DFT-HSE06 predicts that a two-dimensional structure of PtSnZr2S8 has a theoretical direct gap Eg,dir of 1.742 eV. DFT-HSE06 predicts that TiZrHf2O8 (I-4) ((100) biaxial strain, ε = +1.2%) has a theoretical direct gap Eg,dir of 5.290 eV. HSE03 gives a two-dimensional structure of YSnSbTe4 a theoretical direct gap Eg,dir of 0.809 eV. HSE06@PBE gives Tl2Cs2I3Cl3 (R3m) ((0001) biaxial strain, ε = -1%) a theoretical direct gap Eg,dir of 1.569 eV. DFT-HSE06 gives K2CuBiI6 (Fm-3m) a theoretical direct gap Eg,dir of 1.977 eV. HSE06@PBE gives paraelectric lithium metatantalate ((0001) biaxial strain, ε = +1.5%) a theoretical direct gap Eg,dir of 5.139 eV. In the lab, unstrained LiTaO3 (R3c) shows a smallest direct gap of 4.9 eV (298 K). GW (G0W0 from PBE) gives PbGeSSe (Pmc2_1) ((010) biaxial strain, ε = -1%) a theoretical direct gap Eg,dir of 1.140 eV. DFT-HSE06 gives Ti2GeO6 (C222) a theoretical direct gap Eg,dir of 5.322 eV. PW91 gives Al3As2Sb (P3m1) ([0001] axis strained uniaxially by -1.5%) a theoretical direct gap Eg,dir of 0.745 eV. DFT-PBE gives ScYGaN3 (C2/c) a theoretical direct gap Eg,dir of 0.983 eV. DFT-PBE gives cubic strontium titanium trioxide a theoretical direct gap Eg,dir of 2.207 eV. As measured, SrTiO3 (Pm-3m) has a smallest direct gap of 3.85 eV (spectroscopic ellipsometry at room temperature). DFT-PBE predicts that InSc2N3 (P-3m1) ([0001], [1-100] shear strain component = +2.4%) has a theoretical direct gap Eg,dir of 1.067 eV. HSE06@PBE gives InAlGa6P8 (Pm) ([010] axis strained uniaxially by +0.8%) a theoretical direct gap Eg,dir of 2.108 eV. PBE0@PBE predicts that hafnium zirconate (P-4m2) (+1.5% biaxial (001) strain at constant perpendicular cell length) has a theoretical direct gap Eg,dir of 6.877 eV. RPBE gives Ga2InLuO6 (P-3m1) a theoretical direct gap Eg,dir of 1.918 eV. DFT (LDA) gives GeSi5C6 (P3m1) (+1.5% uniaxial strain along [11-20]) a theoretical direct gap Eg,dir of 3.025 eV.